DFT results

crystal & symmetry & system & method & remark & result & experimental value \\
\hline
zirconium silicon sulfide (ZrSiS) & P4/nmm & +0.8% [100] uniaxial strain & GGA-PBE & - & unit-cell parameter c 8.149 Å; volumetric mass density 4.864 g/cc; mean nearest-neighbor separation 2.621 Å; shortest center-to-vertex distance in the Si coordination polyhedron 2.518 Å; longest Si bond length in the first coordination shell 2.825 Å; mean ε$_{trans}$ -0.203 % & unstrained ZrSiS (P4/nmm): a = 3.544, c = 8.055 Å (diffraction); unstrained ZrSiS (tetragonal, P4/nmm): density 4.91 g/cm³ (directly measured density) \\
TiBiRu$_{2}$O$_{6}$ & R3 & (11$\bar{2}$0) in-plane biaxial strain of +1% & GGA-PBEsol & - & unit-cell parameter c 15.29 Å; volumetric mass density 7.965 g/cc; mean nearest-neighbor separation 2.004 Å; shortest center-to-vertex distance in the Bi coordination polyhedron 2.198 Å; longest Bi bond length in the first coordination shell 2.248 Å; ε$_{⊥}$ (normal to the (11$\bar{2}$0) plane) -1.659 % & - \\
Al3FeCo2Ni2 & I4mm & +0.8% uniaxial strain along [100] & GGA-PBEsol & - & unit-cell parameter c 11.11 Å; volumetric mass density 6.735 g/cc; mean nearest-neighbor separation 2.436 Å; shortest center-to-vertex distance in the Co coordination polyhedron 2.415 Å; longest Co bond length in the first coordination shell 2.874 Å; mean ε$_{trans}$ -0.207 % & - \\
Zr$_{6}$NiTe$_{2}$ & P$\bar{6}$2m & (10$\bar{1}$0) in-plane biaxial strain of -0.8% & DFT-LDA & - & unit-cell parameter c 3.606 Å; volumetric mass density 7.946 g/cc; mean nearest-neighbor separation 2.760 Å; shortest center-to-vertex distance in the Ni coordination polyhedron 2.556 Å; longest Ni bond length in the first coordination shell 2.565 Å; ε$_{⊥}$ (normal to the (10$\bar{1}$0) plane) 0.653 % & - \\
ScRu2 & P63/mmc & +2.25% biaxial strain in the (10-10) plane & r2SCAN meta-GGA & - & unit-cell parameter c 8.825 Å; volumetric mass density 8.288 g/cc; mean nearest-neighbor separation 2.640 Å; shortest center-to-vertex distance in the Ru coordination polyhedron 2.452 Å; longest Ru bond length in the first coordination shell 2.691 Å; ε$_{⊥}$ (normal to the (10$\bar{1}$0) plane) -2.558 % & unstrained ScRu2 (MgZn2 type (C14), P63/mmc): a = 5.195, c = 8.525 Å \\
PZT 50/50 (Pb$_{2}$ZrTiO$_{6}$) & P4mm & - & GGA-PBE & doubtful & unit-cell parameter c 8.909 Å & - \\
Ga2AlPAs2 & I-4m2 & -2.4% biaxial strain in the (100) plane & GGA-PBEsol & - & unit-cell parameter c 16.36 Å; volumetric mass density 4.543 g/cc; mean nearest-neighbor separation 2.378 Å; shortest center-to-vertex distance in the As coordination polyhedron 2.406 Å; longest As bond length in the first coordination shell 2.428 Å; ε$_{⊥}$ (normal to the (100) plane) 1.549 % & - \\
GaAl$_{2}$N$_{3}$ & P$\bar{3}$m1 & (10$\bar{1}$0) in-plane biaxial strain of +2.4% & GGA-PBEsol & - & unit-cell parameter c 7.287 Å; volumetric mass density 5.100 g/cc; mean nearest-neighbor separation 2.032 Å; shortest center-to-vertex distance in the Ga coordination polyhedron 2.073 Å; longest Ga bond length in the first coordination shell 2.140 Å; ε$_{⊥}$ (normal to the (10$\bar{1}$0) plane) -0.949 % & - \\
ordered Sn$_{0.875}$Si$_{0.125}$ & P3m1 & (10$\bar{1}$0) in-plane biaxial strain of -0.75% & r2SCAN meta-GGA & - & unit-cell parameter c 14.78 Å; volumetric mass density 5.422 g/cc; mean nearest-neighbor separation 2.735 Å; shortest center-to-vertex distance in the Sn coordination polyhedron 2.592 Å; longest Sn bond length in the first coordination shell 2.846 Å; ε$_{⊥}$ (normal to the (10$\bar{1}$0) plane) 0.436 % & - \\
NaLiNb$_{2}$O$_{6}$ & R3 & (10$\bar{1}$0) in-plane biaxial strain of -1% & GGA-PBE & - & unit-cell parameter c 13.86 Å; volumetric mass density 4.461 g/cc; mean nearest-neighbor separation 1.955 Å; shortest center-to-vertex distance in the Li coordination polyhedron 2.179 Å; longest Li bond length in the first coordination shell 2.289 Å; ε$_{⊥}$ (normal to the (10$\bar{1}$0) plane) 0.692 % & - \\
Fe$_{2}$Si$_{3}$ & P$\bar{4}$c2 & +1.5% [100] uniaxial strain & GGA-PBEsol & - & unit-cell parameter c 8.356 Å; volumetric mass density 5.566 g/cc; mean nearest-neighbor separation 2.198 Å; shortest center-to-vertex distance in the Si coordination polyhedron 2.183 Å; longest Si bond length in the first coordination shell 2.442 Å; mean ε$_{trans}$ -0.586 % & - \\
Ga$_{6}$P$_{5}$As & P$\bar{4}$m2 & -1% [100] uniaxial strain & GGA-PBEsol & - & unit-cell parameter c 16.48 Å; volumetric mass density 4.402 g/cc; mean nearest-neighbor separation 2.358 Å; shortest center-to-vertex distance in the As coordination polyhedron 2.414 Å; longest As bond length in the first coordination shell 2.419 Å; mean ε$_{trans}$ 0.226 % & - \\
Ti3Nb3Al2C4 & P-3m1 & -1.5% biaxial strain in the (10-10) plane & GGA-PBE & - & unit-cell parameter c 18.64 Å; volumetric mass density 5.642 g/cc; mean nearest-neighbor separation 2.249 Å; shortest center-to-vertex distance in the Nb coordination polyhedron 2.152 Å; longest Nb bond length in the first coordination shell 2.232 Å; ε$_{⊥}$ (normal to the (10$\bar{1}$0) plane) 0.770 % & - \\
wurtzite aluminum antimonide & - & (10$\bar{1}$0) in-plane biaxial strain of +1% & GGA-PBE & - & unit-cell parameter c 7.306 Å; volumetric mass density 4.028 g/cc; mean nearest-neighbor separation 2.699 Å; shortest center-to-vertex distance in the Al coordination polyhedron 2.699 Å; longest Al bond length in the first coordination shell 2.726 Å; ε$_{⊥}$ (normal to the (10$\bar{1}$0) plane) -0.599 % & unstrained AlSb (zincblende, F-43m): density 4.23 g/cm³ \\
ordered Ga$_{0.5}$Al$_{0.5}$P & P$\bar{4}$m2 & +0.75% [100] uniaxial strain & GGA-PBE & - & unit-cell parameter c 5.483 Å; volumetric mass density 3.140 g/cc; mean nearest-neighbor separation 2.385 Å; shortest center-to-vertex distance in the Ga coordination polyhedron 2.389 Å; longest Ga bond length in the first coordination shell 2.395 Å & - \\
K3ZnH5 & I4/mcm & -0.75% biaxial strain in the (100) plane & GGA-PBEsol & - & unit-cell parameter c 10.91 Å; volumetric mass density 2.121 g/cc; mean nearest-neighbor separation 2.108 Å; shortest center-to-vertex distance in the Zn coordination polyhedron 1.641 Å; longest Zn bond length in the first coordination shell 1.641 Å; ε$_{⊥}$ (normal to the (100) plane) 0.562 % & unstrained K3ZnH5 (I4/mcm): a = 7.582, c = 11.167 Å (diffraction) \\
rhombohedral BFO & - & (10$\bar{1}$0) in-plane biaxial strain of -1% & GGA-PBE & not the ground state & unit-cell parameter c 13.73 Å; volumetric mass density 8.460 g/cc; mean nearest-neighbor separation 2.056 Å; shortest center-to-vertex distance in the Bi coordination polyhedron 2.359 Å; longest Bi bond length in the first coordination shell 2.483 Å; ε$_{⊥}$ (normal to the (10$\bar{1}$0) plane) 0.839 % & unstrained BiFeO3 (rhombohedral R3c): density 8.33 g/cm³ (powder, X-ray density, XRD Rietveld); unstrained BiFeO3 (rhombohedral perovskite, R3c): a = 5.581, c = 13.876 Å (powder, calcined at 800 C, multiphase sample, XRD Rietveld) \\
BiYO2Te & I4mm & +1.6% uniaxial strain along [100] & PBE+D3(BJ) & - & unit-cell parameter c 12.41 Å; volumetric mass density 7.794 g/cc; mean nearest-neighbor separation 2.496 Å; shortest center-to-vertex distance in the Te coordination polyhedron 3.384 Å; longest Te bond length in the first coordination shell 4.309 Å; mean ε$_{trans}$ -0.435 % & - \\
ordered PtGe$_{0.5}$Si$_{0.5}$ & P4/mmm & at p = 2 GPa & GGA-PBE & doubtful & unit-cell parameter c 6.940 Å; longest Pt bond length in the first coordination shell 2.999 Å & - \\
InGaSeTe & P$\bar{6}$m2 & +2.4% [11$\bar{2}$0] uniaxial strain & PBE+D3(BJ) & - & unit-cell parameter c 16.58 Å; volumetric mass density 5.427 g/cc; mean nearest-neighbor separation 2.647 Å; shortest center-to-vertex distance in the Se coordination polyhedron 2.554 Å; longest Se bond length in the first coordination shell 2.581 Å; mean ε$_{trans}$ -0.610 % & - \\
Cu7Al & R-3m & -0.8% biaxial strain in the (11-20) plane & GGA-PBEsol & - & unit-cell parameter c 48.77 Å; volumetric mass density 8.353 g/cc; mean nearest-neighbor separation 2.506 Å; shortest center-to-vertex distance in the Cu coordination polyhedron 2.496 Å; longest Cu bond length in the first coordination shell 2.602 Å; ε$_{⊥}$ (normal to the (11$\bar{2}$0) plane) 0.827 % & - \\
ordered In$_{0.6}$Sc$_{0.4}$N & R$\bar{3}$m & - & GGA-PBE & doubtful & unit-cell parameter c 39.70 Å & - \\
LaYAl2O6 & I-42m & -0.8% uniaxial strain along [100] & GGA-PBEsol & - & unit-cell parameter c 7.557 Å; volumetric mass density 6.047 g/cc; mean nearest-neighbor separation 1.991 Å; shortest center-to-vertex distance in the Y coordination polyhedron 2.327 Å; longest Y bond length in the first coordination shell 2.632 Å; mean ε$_{trans}$ 0.181 % & - \\
Lu$_{2}$GaScO$_{6}$ & P$\bar{6}$m2 & +3% [1$\bar{1}$00] uniaxial strain & DFT-LDA & - & unit-cell parameter c 11.65 Å; volumetric mass density 7.602 g/cc; mean nearest-neighbor separation 2.011 Å; shortest center-to-vertex distance in the Ga coordination polyhedron 1.862 Å; longest Ga bond length in the first coordination shell 2.036 Å; mean ε$_{trans}$ -1.013 % & - \\
Ba$_{2}$ZrNbO$_{6}$ & P4/mmm & (100) in-plane biaxial strain of -2.4% & GGA-PBEsol & - & unit-cell parameter c 8.068 Å; volumetric mass density 6.777 g/cc; mean nearest-neighbor separation 2.181 Å; shortest center-to-vertex distance in the Zr coordination polyhedron 2.013 Å; longest Zr bond length in the first coordination shell 2.093 Å; ε$_{⊥}$ (normal to the (100) plane) 1.463 % & - \\
cadmium(II) chloride (CdCl$_{2}$) & R$\bar{3}$m & -2% [11$\bar{2}$0] uniaxial strain & PBE+D3(BJ) & - & unit-cell parameter c 17.58 Å; volumetric mass density 4.085 g/cc; mean nearest-neighbor separation 2.641 Å; shortest center-to-vertex distance in the Cl coordination polyhedron 2.641 Å; longest Cl bond length in the first coordination shell 2.668 Å; mean ε$_{trans}$ 0.667 % & unstrained CdCl2 (C19, R-3m): density 4.047 g/cm³; unstrained CdCl2 (hexagonal, R-3m): a = 3.854, c = 17.46 Å \\
Sr2ZrSnO6 & I4/m & +0.75% biaxial strain in the (100) plane & GGA-PBEsol & - & unit-cell parameter c 8.320 Å; volumetric mass density 5.861 g/cc; mean nearest-neighbor separation 2.177 Å; shortest center-to-vertex distance in the Zr coordination polyhedron 2.078 Å; longest Zr bond length in the first coordination shell 2.085 Å; ε$_{⊥}$ (normal to the (100) plane) -0.588 % & - \\
Zn$_{2}$SnSiO$_{6}$ & R3 & (11$\bar{2}$0) in-plane biaxial strain of +3% & r2SCAN meta-GGA & - & unit-cell parameter c 13.66 Å; volumetric mass density 6.082 g/cc; mean nearest-neighbor separation 1.875 Å; shortest center-to-vertex distance in the Sn coordination polyhedron 2.036 Å; longest Sn bond length in the first coordination shell 2.178 Å; ε$_{⊥}$ (normal to the (11$\bar{2}$0) plane) -2.266 % & - \\
PtNiSi$_{2}$ & P4mm & +1% [100] uniaxial strain & r2SCAN meta-GGA & - & unit-cell parameter c 4.828 Å; volumetric mass density 9.828 g/cc; mean nearest-neighbor separation 2.346 Å; shortest center-to-vertex distance in the Ni coordination polyhedron 2.295 Å; longest Ni bond length in the first coordination shell 2.833 Å; mean ε$_{trans}$ -0.381 % & - \\
RuNi & P4/mmm & +1.5% uniaxial strain along [100] & GGA-PBEsol & - & unit-cell parameter c 3.601 Å; volumetric mass density 11.09 g/cc; mean nearest-neighbor separation 2.555 Å; shortest center-to-vertex distance in the Ni coordination polyhedron 2.555 Å; longest Ni bond length in the first coordination shell 2.600 Å; mean ε$_{trans}$ -0.536 % & - \\
InGaAl2O6 & R3 & +3% uniaxial strain along [1-100] & GGA-PBE & - & unit-cell parameter c 13.66 Å; volumetric mass density 5.423 g/cc; mean nearest-neighbor separation 1.928 Å; shortest center-to-vertex distance in the O coordination polyhedron 1.873 Å; longest O bond length in the first coordination shell 2.250 Å; mean ε$_{trans}$ -0.829 % & - \\
ordered GaAs$_{0.2}$Sb$_{0.8}$ & R3m & (10$\bar{1}$0) in-plane biaxial strain of +1% & GGA-PBEsol & - & unit-cell parameter c 52.68 Å; volumetric mass density 5.449 g/cc; mean nearest-neighbor separation 2.591 Å; shortest center-to-vertex distance in the As coordination polyhedron 2.471 Å; longest As bond length in the first coordination shell 2.577 Å; ε$_{⊥}$ (normal to the (10$\bar{1}$0) plane) -0.638 % & - \\